DFT results

CaPd₃Ga₂ [Imma], NSP calculation; r2SCAN; mean atomic volume: 17.7 A^3/atom
LaPdBi [P6₃/mmc]; r2SCAN+rVV10; mean atomic volume: 26.3 A^3/atom
CdI2-type VTe₂; PBEsol; mean atomic volume: 23.9 A^3/atom; vs experimental value: VTe2 (C2/m): volume = 24.47 Å³/atom (diffraction)
Zr₄GeSb₇ [Pm]; r2SCAN; mean atomic volume: 23.5 A^3/atom
LiSr₂Mg₂N₃ [P6₃/mmc]; r2SCAN+rVV10; mean atomic volume: 14.2 A^3/atom
FeHfN₂ [R3̄m]; r2SCAN; mean atomic volume: 10.8 A^3/atom
TlGaS₂ [I4/mcm]; r2SCAN+rVV10; mean atomic volume: 23.4 A^3/atom
Ra₂ZnWO₆ [Fm3̄m]; r2SCAN; mean atomic volume: 14.0 A^3/atom